Computed values

[HSE12s] LaPtGe3 (space group I4mm), +3% uniaxial strain along [001], other dimensions held: theoretical energy gap = 0.00 eV
[HSE06] Cu1 Li2 Rb1 Se2 (space group I4mm): theoretical energy gap = 3.30 eV
[optB88-vdW] Bi1 Ni4 P3 Te4 (space group P3m1): theoretical energy gap = 0.00 eV
[AM05] Mg1 S2 Se1 Te1 Zn3 (space group Pm): theoretical energy gap = 0.73 eV
[DD-RSH-CAM] S1 Se2 Si2 Te1 (space group Cm): theoretical energy gap = 2.95 eV
[DD-RSH-CAM] HfSnS4 (space group P-3m1), on the lattice of HfTiS4: theoretical energy gap = 1.70 eV
[HSE06] Cu4 K1 Nb2 S8 Tl1 (space group Pm), -1% biaxial strain in the (100) plane: theoretical energy gap = 2.47 eV
[HSE06] Pb4Bi (space group P-3m1): theoretical energy gap = 0.00 eV
[HSE06] At2 Cs1 Fr1 (space group P4/mmm), +0.8% biaxial strain in the (001) plane: theoretical energy gap = 3.52 eV
[MS-PBEl] N1 Sc1 Zr1 (space group P-6m2): theoretical energy gap = 0.00 eV
[PBEsol] C3 Ge1 Si3 Sn1 (space group Cm), -0.5% biaxial strain in the (010) plane: theoretical energy gap = 0.00 eV
[r2SCAN+rVV10] Cu1 Fe1 Ni2 (space group P4/mmm), on the lattice of FePd2Cu: theoretical energy gap = 0.00 eV
[GW (G0W0@PBE)] Al1 As2 Ga1 (space group P3m1): theoretical energy gap = 1.53 eV
[HSE06] As1 Cl6 K2 Tl1 (space group R3): theoretical energy gap = 2.96 eV
[HSEsol+SOC] Mg1 Sc2 Zn1 (space group P4mm): theoretical energy gap = 0.00 eV
[HSE06] O4 Si1 Zr1 (space group I4_1/amd), +1.5% biaxial strain in the (110) plane: theoretical energy gap = 6.35 eV [experimental value: unstrained O4 Si1 Zr1 (I41/amd): band gap = 7.1 eV (estimate from synchrotron-excited luminescence spectra)]